HSE06@PBE gives α-cristobalite-like CO2 (space group P41212) a calculated band gap of 9.0 eV.
GW (G₀W₀@PBE) gives Al₂AsGa₂P₃ (space group Pm, monoclinic) (at 1.5 GPa) a calculated band gap of 1.9 eV.
hybrid DFT (HSE06) gives Sr2ZrTiO6 (space group I4/m) a calculated band gap of 4.1 eV.
hybrid DFT (HSE06) gives HfO₉Pb₃Zr₂ (space group Pm, monoclinic) a calculated band gap of 3.7 eV.
HSE06@PBE predicts that CdS₃Zn₂ (space group P3m1, trigonal) (ε_[112̄0] = -3%, uniaxial) has a calculated band gap of 2.3 eV.
When unstrained Li2O7W2 (P-1) is measured, the optical gap is 4.03 eV (powder, absorption onset in UV-Vis diffuse reflectance). HSE06@PBE gives Li₂O₇W₂ (space group P1̄, triclinic) (+1% (001) biaxial strain) a calculated band gap of 5.3 eV.
HSE06@PBE predicts that HfO₈Zr₃ (space group P1, triclinic) (-3% (001) biaxial strain) has a calculated band gap of 5.9 eV.
DFT (PBE) gives TaNbVN3 (space group Pm) (+1.2% biaxial strain in the (100) plane) a calculated band gap of 0.0 eV.
DFT (r2SCAN) predicts that Co₂FePt (space group Pmmm, orthorhombic) has a calculated band gap of 0.0 eV.
HSE06@PBE gives O₆PbSrZr₂ (space group Amm2, orthorhombic) a calculated band gap of 5.0 eV.
hybrid DFT (HSE06) predicts that a 2D form of BrClGe₄P₂ (uniaxial strain of +6% in the sheet plane, transverse to the shortest primitive vector) has a calculated band gap of 1.6 eV.
GW (G₀W₀@PBEsol) predicts that S₃SeW₂ (space group P3m1, trigonal) has a calculated band gap of 1.2 eV.
GW (G₀W₀@PBE) predicts that O₄SiTi (space group Cmmm, orthorhombic) has a calculated band gap of 2.8 eV.
Measurements on unstrained SiC (4H, P63mc) find a band gap of 3.3 eV (approximate). GFN1-xTB (tight binding) gives 4H-SiC (space group P63mc) (-1% uniaxial strain along [0001]) a calculated band gap of 2.4 eV.
WC gives KNaVNbO6 (space group Pmmm) (on the lattice of KNaTaNbO6) a calculated band gap of 0.4 eV.
GW (G₀W₀@PBE) gives perovskite F₃KZn (space group Pm3̄m, cubic) (ε_[001] = -2%, uniaxial) a calculated band gap of 7.3 eV.